DFT results

PET-OMAD-S (machine-learned potential) run on ordered CdTe0.25Se0.75 (No. 215) finished: bulk modulus K = 47 GPa
rev-vdW-DF2 run on TaWN2 (No. 25) finished: atomic volume = 10.5 A^3/atom
PBEsol run on K3Sb2Cl9 (No. 150), -1.5% equibiaxial strain in (0001) finished: atomic volume = 31.4 A^3/atom
r2SCAN run on Li2YInO4 (I-4m2) finished: lowest optical-branch frequency at the BZ center (negative for an imaginary mode) = 41.70 cm^-1
PBE+D3(BJ) run on SnGeO4 (Cmmm), +1% biaxial strain in the (001) plane finished: lowest optical-branch frequency at the BZ center (negative for an imaginary mode) = 114.3 cm^-1
PBE+D3(BJ) run on ScSb3Se2Te4 (No. 6) finished: atomic volume = 29.0 A^3/atom
PBEsol run on ScHf2TaO8 (I-4), +2% biaxial strain in the (001) plane finished: elastic strain energy = 12.39 meV/atom, mean biaxial stress (tension positive) = 9.248 GPa
PBEsol run on barium manganese trioxide (No. 186) (remark: not the ground state) finished: ΔH_f = -2.35 eV per atom
PET-MAD-S 1.6 (machine-learned potential) run on Al3PAsSb (No. 156), -1.5% equibiaxial strain in (0001) finished: elastic strain energy = 4.773 meV/atom, mean biaxial stress (tension positive) = -2.152 GPa
LAK run on corundum-type In2O3 (R-3c), -1% biaxial strain in the (0001) plane finished: calculated minimum direct band gap = 1.935 eV [experiment: unstrained In2O3 (cubic, Ia-3): band gap = 2.8 eV]
vdW-DF run on anatase hafnium(IV) oxide, +0.5% equibiaxial strain in (001) finished: elastic strain energy = 0.675 meV/atom, mean biaxial stress (tension positive) = 1.415 GPa
PBE+D3(BJ) run on NbMoS3Se (No. 156) finished: ΔH_f = -0.99 eV per atom
PBEsol run on YSc2In2N5 (R-3m), +1% uniaxial strain along [1-100] finished: atomic volume = 12.4 A^3/atom
PBE0@PBE run on ordered In0.5Ga0.25Al0.25N (No. 82), (001) biaxial strain, ε_∥ = +3%, ε_⊥ = 0 finished: calculated minimum direct band gap = 2.234 eV
LDA+U run on ordered Ba0.5Sr0.5MnO3 (No. 187), -1.2% [1-100] uniaxial strain (remark: not the ground state) finished: maximum spin magnetic moment on a single atom = 2.997 Bohr magnetons
PBE run on NbMo2CN2 (P3m1), +3% shear strain between [0001] and [11-20] finished: electronic density of states near the Fermi level (within about 0.2 eV) = 0.327 states/eV per atom, elastic strain energy = 5.110 meV/atom, shear stress σ_s = 5.239 GPa
r2SCAN run on rock-salt scandium(III) nitride (No. 225) (remark: without LO-TO splitting) finished: highest-frequency Γ mode without LO–TO splitting = 301 cm^-1 [experiment: ScN (Fm-3m): highest zone-centre phonon = 340.7 cm⁻¹ (film, spectroscopic ellipsometry)]
MACE-MPA-0 (machine-learned potential) run on In3N2Sb (No. 119) finished: modulus of rigidity (Hill average) = 9.62 GPa, Young's modulus (Voigt–Reuss–Hill average) = 27.54 GPa, stiffness matrix element C11 = 86.77 GPa, stiffness matrix element C12 = 55.09 GPa, stiffness matrix element C13 = 61.55 GPa, stiffness matrix element C33 = 75.82 GPa
r2SCAN0 run on t-zirconium(IV) oxide finished: calculated energy band gap = 6.89 eV [experiment: band gap = 5.8 eV (tetragonal)]
optB88-vdW run on niobium monophosphide (No. 109), +3% [001] uniaxial strain finished: elastic strain energy = 8.649 meV/atom, uniaxial stress (tension positive) = 5.522 GPa
LDA run on ordered GaSe0.25S0.75, 2D sheet, uniaxial strain ε_yy = -1.6%, y in-plane and ⊥ shortest lattice vector finished: elastic strain energy = 1.975 meV/atom, uniaxial stress (tension positive) = -1.281 N/m
LDA run on cubic double perovskite Sr2FeCoO6 finished: total magnetic moment per atom = 0.56 μB per atom [experiment: SrFe0.5Co0.5O3 (alloy, Pm-3m): saturation moment per atom = 0.6 μB]
MACE-MPA-0 (machine-learned potential) run on Mn2SiB (No. 31) finished: modulus of rigidity (Hill average) = 85.55 GPa, Young's modulus (Voigt–Reuss–Hill average) = 221.0 GPa, ν_VRH = 0.292, longitudinal acoustic velocity (polycrystalline average) = 6.904 km s⁻¹, polycrystalline shear wave velocity = 3.744 km s⁻¹, Debye temperature from elastic constants = 575.0 K
HSE06 run on rubidium tantalate (No. 38), fixed KTaO3 cell finished: calculated energy band gap = 3.52 eV
PBEsol run on AuAsP2S7 (C2) finished: calculated minimum direct band gap = 1.137 eV
PBE run on Li2Mn3TaO8 (C2/m) finished: ΔH_f = -2.07 eV per atom
PET-OMat-S (machine-learned potential) run on Au2PdIn (Pmmm) finished: atomic volume = 18.0 A^3/atom
r2SCAN run on NaAuSe (No. 194) (remark: without LO-TO splitting) finished: highest-frequency Γ mode without LO–TO splitting = 152 cm^-1
PBEsol run on In2GaP3 (Imm2), -1.6% uniaxial strain along [010] finished: atomic volume = 23.3 A^3/atom
PET-MAD-S 1.6 (machine-learned potential) run on InGa2Al3P6 (P31m) finished: modulus of rigidity (Hill average) = 44.97 GPa, Young's modulus (Voigt–Reuss–Hill average) = 113.2 GPa, stiffness matrix element C11 = 143.8 GPa, stiffness matrix element C12 = 53.21 GPa, stiffness matrix element C13 = 35.10 GPa, stiffness matrix element C33 = 167.8 GPa
PET-MAD-S 1.6 (machine-learned potential) run on Ca2ZnN2 (No. 139), +1.2% [110] uniaxial strain finished: atomic volume = 16.1 A^3/atom [experiment: unstrained Ca2ZnN2 (I4/mmm): volume = 16.26 Å³/atom (diffraction)]
LDA run on spinel Mg2VO4, ferromagnetically ordered finished: maximum spin magnetic moment on a single atom = 0.920 Bohr magnetons